Simulation summary

formula; space group; system; theory; remark; result; measured
trigonal YbCrMnBi2; P3m1, no. 156; +1% biaxial strain in the (0001) plane; PBE; -; "cell parameter a 4.477 Å; c lattice constant 7.773 Å; ρ 8.588 g cm⁻³; mean NN distance 2.867 Å; minimum first-shell coordination distance d_min of Bi 2.782 Å; longest Bi bond length in the first coordination shell 2.836 Å"; -
orthorhombic ordered Si0.5Ge0.5; Pmma, no. 51; +2.4% biaxial strain in the (100) plane, other dimensions held; WC; -; "E_strained − E_unstrained 14.81 meV/atom; mean biaxial stress (tension positive) 4.308 GPa"; -
cubic Laves phase Au2Pb; -; +2% biaxial strain in the (001) plane, other dimensions held; PET-OMat-S (machine-learned potential); without LO-TO splitting; maximum zone-center phonon frequency (no LO-TO splitting) 149 cm^-1; -
SC16 GaAs; Pa-3; at 1 GPa; PBEsol; -; "cell parameter a 6.896 Å; ρ 5.859 g cm⁻³; mean NN distance 2.422 Å; minimum first-shell coordination distance d_min of As 2.422 Å; longest As bond length in the first coordination shell 2.485 Å; relative volume variation -1.425 %"; GaAs (phase not stated) at ambient pressure: density 5317 kg/m³ (4 K)
trigonal AuGaTe2; P-3m1, no. 164; -; r2SCAN+rVV10; -; E_form -0.1 eV per atom; -
rhombohedral TaNb2N3; R32, no. 155; -; PET-OMat-S (machine-learned potential); -; E_form -1.2 eV per atom; -
rhombohedral V3MoO6; R3, no. 146; -; PBEsol; -; "mean density of states in a window of roughly ±0.2 eV centred on E_F 0.333 states/eV per atom; spin polarization around the Fermi energy 42.41 %; maximum local spin moment 1.224 Bohr magnetons"; -
trigonal HfWN2; P-3m1, no. 164; -; PET-OMat-S (machine-learned potential); -; compression modulus 309 GPa; -
Al2PAs; R3m; -2.4% biaxial strain in the (0001) plane; PET-OMat-S+D3(BJ) (machine-learned potential); -; V/N 21 A^3/atom; -
cubic strontium titanium oxide; -; -; PBEsol; -; compression modulus 186 GPa; bulk modulus 183 GPa (cubic, polycrystal, 293 K, isotropic average from single-crystal data)
orthorhombic ordered Ga0.5Al0.5As; Pmc2_1, no. 26; -; PET-OMAD-S (machine-learned potential); -; E_form -0.4 eV per atom; -
rhombohedral CoAgCu2; R-3m, no. 166; -; PBEsol; -; V/N 13 A^3/atom; -
tetragonal HfTiZr2O8; P-42m, no. 111; +1.5% uniaxial strain along [001]; PBE; -; "cell parameter a 5.078 Å; c lattice constant 5.165 Å; ρ 6.692 g cm⁻³; mean NN distance 2.009 Å; minimum first-shell coordination distance d_min of O 1.871 Å; average transverse strain -0.442 %"; -
cubic tantalum metal; Im-3m, no. 229; -; PBE; -; "mean density of states in a window of roughly ±0.2 eV centred on E_F 1.352 states/eV per atom; average band velocity magnitude at E_F 5.867 10⁵ m/s"; -
La7Ni3; P63mc; +1% biaxial strain in the (10-10) plane; PBE; -; "c lattice constant 6.557 Å; ρ 6.567 g cm⁻³; mean NN distance 2.875 Å; minimum first-shell coordination distance d_min of La 2.832 Å; longest La bond length in the first coordination shell 3.125 Å; relative change in the (10-10) interplanar spacing -1.002 %"; unstrained La7Ni3 (P63mc): a = 10.14, c = 6.475 Å (diffraction)
trigonal Zr3CN2; P-3m1, no. 164; -; SevenNet-0 (machine-learned potential); -; E_form -1.5 eV per atom; -
monoclinic Zr2TiSnTe8; P2/m, no. 10; +3% uniaxial strain along [100]; PBE+D3(BJ); -; "mean density of states in a window of roughly ±0.4 eV centred on E_F 0.426 states/eV per atom; E_strained − E_unstrained 2.654 meV/atom; uniaxial stress σ (positive in tension) 1.156 GPa"; -
tetragonal Bi2IrAlO6; P4/mmm, no. 123; -; r2SCAN; -; "ρ 10.46 g cm⁻³; mean NN distance 2.064 Å; cell parameter a 5.460 Å; c lattice constant 3.903 Å; average of the 6 shortest interatomic distances from the Ir site 1.981 Å"; -
Sn2GeSiO8; Cmm2; -1.5% biaxial strain in the (010) plane; rigid-ion Morse (force field); without LO-TO splitting; maximum zone-center phonon frequency (no LO-TO splitting) 973 cm^-1; -
cubic zirconium oxysulfide; -; +0.75% uniaxial strain along [111]; PBE; -; "E_strained − E_unstrained 0.384 meV/atom; uniaxial stress σ (positive in tension) 1.035 GPa"; -
PNbC2; P63mc; at 1 GPa; PBE+D3(BJ); -; V/N 11 A^3/atom; -
In4PAsSb2; R3m; -1.5% biaxial strain in the (0001) plane, other dimensions held; r2SCAN; doubtful; mean density of states in a window of roughly ±0.2 eV centred on E_F 0.027 states/eV per atom; -
hexagonal InAlO3; P6_3/mmc, no. 194; at 3 GPa; PBEsol; -; static relative permittivity 10; -
tetragonal PbSi3; P-4m2, no. 115; on the lattice of GeSi3; PBE; -; calculated energy band gap 0.0 eV; -